Computed values

Formula	Symmetry	System	Theory	Remark	Result	lab value
SnGaO₃	P-31m	-	DFT (r2SCAN)	-	elastic Debye temperature 380.0 K	-
wurtzite-derived Mg2SbN3	Cmc21	-	evGW@r2SCAN	-	theoretical band gap 3.2 eV	-
TaCo2Al5	I4/mmm	-	HISS	-	density of states within about 0.2 eV of the Fermi level 0.102 states/eV per atom	-
perovskite lanthanum lutetium oxide	-	-3.6% biaxial strain in the (100) plane	DFT (r2SCAN)	-	lattice constant a 6.211 Å; lattice constant b 8.085 Å; lattice constant c 5.616 Å; density 8.524 g/cm³; mean distance to the nearest neighbour 2.207 Å; shortest distance from O to its first shell of neighbours 2.166 Å	-
Fe3Ge	Fm-3m	spins ferromagnetic	DFT-PBEsol	-	volume 11 Å³/atom	Fe3Ge (P63/mmc): volume 12.21 Å³/atom (diffraction)
Hf₂La₂O₅Se₂	I4/mmm	-0.75% biaxial strain in the (001) plane	DFT-PBEsol	-	theoretical smallest direct gap 1.639 eV	-
gold(III) chloride	P2₁/c	+3% biaxial strain in the (001) plane, other dimensions held	MACE-MPA-0+D3(BJ) (machine-learned potential)	-	energy relative to the unstrained cell 3.842 meV/atom; mean in-plane stress, positive in tension 0.660 GPa	-
YZnGa	P63/mmc	-	DFT (r2SCAN)	-	volume 20 Å³/atom	-
SnCs₂Cl₂At₂	I4/mmm	-	DFT (r2SCAN)	-	mean electron mass 0.29 m_e	-
K₄CuAgSbBi	Cm	+0.5% uniaxial strain along [001]	DFT-PBEsol	-	mean electron mass 0.27 m_e	-
Mo₂O₂ICl₇	P1	at 2 GPa	HLE17	doubtful	hole mass (harmonic mean over directions) 2.445 m_e	-
TiTa2SnSe8	P2/m	-	BEEF-vdW	doubtful: it includes the strain energy of another functional's geometry	energy of formation -0.7 eV/atom	-